DFT results

When CsCl (Pm-3m) is measured, the electronic permittivity is 2.6. CsCl (cesium chloride) in P6₃/mmc was studied in PBEsol, where its minimum optical phonon frequency ω_min at the Γ point (imaginary modes negative) equals 30.33 cm^-1 and its ⟨ε∞⟩ equals 2.157.
NaLaTi₂O₆ (sodium lanthanum titanate) in I-42m (at 2 GPa) was studied in PBEsol (remark: doubtful), where its hole conductivity effective mass (directional harmonic mean) equals 1.956 m_0.
Within MACE-MPA-0 (machine-learned potential), Sb₂SC in P6₃/mmc is found to have an average volume per atom of 19.1 Å^3/atom.
Within PBE, hafnium niobium oxide (Hf₃NbO₈) in I-42m is found to have a theoretical bandgap of 0.00 eV.
Within PBE, WGeSiO₆ in P2 (-1.5% uniaxial strain along [001]) is found to have a maximum first-shell bond length around silicon of 1.643 Å and a ⟨ε⊥⟩ of 0.485 %.
MoWSSe₃ in Cm was studied in LDA (VWN), where its theoretical bandgap equals 0.72 eV.
bismuth antimonide (Bi₃Sb₅) in R3m was studied in PBE, where its length of lattice vector a equals 8.926 Å, its cell length c equals 11.79 Å, its theoretical density equals 7.567 g/cm^3, its mean nearest-neighbour distance equals 2.984 Å, its shortest Bi–X distance (X in the first shell) equals 3.021 Å and its maximum first-shell bond length around bismuth equals 3.033 Å.
Within MACE-MPA-0 (machine-learned potential), SrZnRuO4 in I4mm (remark: without LO-TO splitting) is found to have a highest-frequency Γ mode without LO–TO splitting of 710 cm^-1.
Within PBE, an isolated sheet of GeSe (germanium selenide) is found to have a valence band maximum below the vacuum level of 5.14 eV.
3R-molybdenum disulfide (+2.4% uniaxial strain along [11-20], other dimensions held) was studied in PET-OMAD-S+D3(BJ) (machine-learned potential), where its E_strain equals 6.791 meV atom⁻¹ and its uniaxial tensile stress (negative in compression) equals 5.568 GPa.
Within PBE, Ta5VC6 in Pmmm is found to have a formation enthalpy of -0.61 eV/atom.
Within PET-OMat-S (machine-learned potential), strontium chromium arsenide (SrCr₂As₂) in I4/mmm (+1.2% uniaxial strain along [001]) (remark: doubtful: it relaxed to a cell whose proportions differ from the given one's by over 8%) is found to have an E_strain of 0.392 meV atom⁻¹ and a uniaxial tensile stress (negative in compression) of 0.565 GPa.
In the lab, unstrained SiC (R3m) shows a volume of 10.35 Å³/atom (diffraction). 4H-silicon carbide (-2.4% biaxial strain in the (0001) plane) was studied in PBEsol+D3(BJ), where its average volume per atom equals 9.9 Å^3/atom.
HfPtGe2 in Pmn21 (+2% biaxial strain in the (001) plane) was studied in PET-OMAD-S (machine-learned potential), where its average volume per atom equals 17.6 Å^3/atom.
Within LDA+U, nickel indium tin oxide (NiIn₂SnO₆) in P-6m2 (+2.4% biaxial strain in the (0001) plane) (remark: doubtful: the k-mesh, or the interpolation on it, may be too coarse) is found to have a near-Fermi-level density of states (DOS, window half-width ≈ 0.2 eV) of 0.116 states/eV per atom.
GaAl3Se6 in R-3 was studied in PBEsol (remark: doubtful: the gap is so narrow that the bands may be crossed or inverted), where its theoretical bandgap equals 0.12 eV.
Within PBE, magnesium beryllium zinc sulfide (Mg₃Be₃Zn₂S₈) in C2/m (at 8 GPa) is found to have an average electron effective mass of 0.38 m_0.
Within PET-OMAD-S (machine-learned potential), rock salt lithium chloride (+2% biaxial strain in the (110) plane) is found to have a minimum optical phonon frequency ω_min at the Γ point (imaginary modes negative) of 159.1 cm^-1.
ordered Sn₀.₂Ge₀.₁Si₀.₇ in Imm2 (+1.5% shear strain between [001] and [100]) was studied in PBEsol, where its E_strain equals 0.887 meV atom⁻¹ and its shear stress τ equals 0.831 GPa.
In2Ga2AlN5 in I-4m2 was studied in PBE, where its average volume per atom equals 13.2 Å^3/atom.
TlIn3SbBi3 in Amm2 (-1.5% biaxial strain in the (001) plane) was studied in PBE, where its E_strain equals 2.209 meV atom⁻¹ and its mean biaxial stress (tension positive) equals -0.782 GPa.
Within PET-OMat-S (machine-learned potential), iridium cobalt silicide (IrCoSi₂) in P2₁ is found to have an average volume per atom of 12.3 Å^3/atom.
Li8GeO6 in P63cm (+1.5% uniaxial strain along [1-100]) was studied in PET-OMAD-S (machine-learned potential), where its E_strain equals 0.783 meV atom⁻¹ and its uniaxial tensile stress (negative in compression) equals 1.783 GPa.
Within PBE, indium gallium aluminum sulfide (In₂GaAlS₆) in Cm is found to have a theoretical bandgap of 1.15 eV.
Within r2SCAN, ordered Si₀.₅Ge₂.₅N₄ in Pm (+3% biaxial strain in the (001) plane, other dimensions held) is found to have a mean nearest-neighbour distance of 1.837 Å, a shortest Si–X distance (X in the first shell) of 1.754 Å and a maximum first-shell bond length around silicon of 1.827 Å.
Within RPBE, cubic BAs in F-43m (-2.4% biaxial strain in the (001) plane) is found to have a minimum optical phonon frequency ω_min at the Γ point (imaginary modes negative) of 685.9 cm^-1.
the Fe-Co compound Fe₅Co in P-3m1 was studied in MACE-MPA-0 (machine-learned potential), where its formation enthalpy equals 0.11 eV/atom.
As measured, unstrained MnTe (P63/mmc) has a volume of 24.89 Å³/atom (diffraction). Within MACE-MPA-0 (machine-learned potential), MnTe in Cmcm (+2.4% uniaxial strain along [010]) (remark: doubtful: it relaxed to a cell whose proportions differ from the given one's by over 8%) is found to have an average volume per atom of 24.0 Å^3/atom.
Within PBE, PdTe2 in P-3m1 (at 6 GPa) (remark: doubtful) is found to have an average band velocity magnitude at EF of 6.501 10⁵ m/s.
CaTiO₃ (calcium titanate) in Pm-3m (on the lattice of PbTiO3) was studied in r2SCAN (remark: without LO-TO splitting), where its highest-frequency Γ mode without LO–TO splitting equals 517 cm^-1.
BiSb in P2/c (+1% biaxial strain in the (001) plane) was studied in PBEsol, where its average volume per atom equals 33.0 Å^3/atom.
In the lab, unstrained NiFe (P4/mmm) shows a volume of 11.49 Å³/atom (diffraction). the Ni-Fe compound NiFe in R-3m (+0.5% biaxial strain in the (0001) plane) was studied in EAM (force field), where its average volume per atom equals 10.7 Å^3/atom.